Calculated properties

Calculations on CSi$_{9}$ in Cm (-3.6% uniaxial strain along [001]) with GFN1-xTB (tight binding) yield a calculated band gap of 0.21 eV. With DFT (r2SCAN), we obtain for PtCu in P3m1 a volume of 13.7 Å³ per atom. Calculations on ordered InSe$_{0.5}$S$_{0.5}$ in R3m with PBE+D3(BJ) yield an elastic constant C13 of 14.18 GPa, an elastic constant C33 of 34.81 GPa, an elastic constant C44 of 10.48 GPa and a Poisson's ratio (Hill average) of 0.270. With DFT-PBEsol, we obtain for Ba$_{2}$ZnSb$_{2}$ in Ibam (-1% biaxial strain in the (001) plane) a volume of 34.1 Å³ per atom. Measurements on unstrained Ba2ZnSb2 (Ibam) find a volume of 35.37 Å³/atom (200 K, diffraction). With MACE-MPA-0+D3(BJ) (machine-learned potential), we obtain for RuPtGeSi in P2$_{1}$ (-1.5% biaxial strain in the (010) plane) an energy relative to the unstrained cell of 4.492 meV/atom and a mean in-plane stress, positive in tension of -3.498 GPa. With MACE-MPA-0 (machine-learned potential), we obtain for Hf$_{2}$TaTiO$_{8}$ in Pm a shear modulus (Hill average) of 55.01 GPa, a Young's modulus (Hill average) of 147.2 GPa, a Poisson's ratio (Hill average) of 0.338, a longitudinal speed of sound in a polycrystal of 5.013 km/s, a transverse speed of sound in a polycrystal of 2.479 km/s and an elastic Debye temperature of 372.1 K. Calculations on Ag$_{2}$CdTl in Pmm2 (-3% uniaxial strain along [100]) with DFT (LDA) (remark: doubtful) yield a mean Fermi velocity of 9.383 10⁵ m/s. Calculations on Li$_{2}$TaNbO$_{6}$ in C2 (-0.5% biaxial strain in the (100) plane) with SevenNet-l3i5 (machine-learned potential) yield a volume of 12.6 Å³ per atom.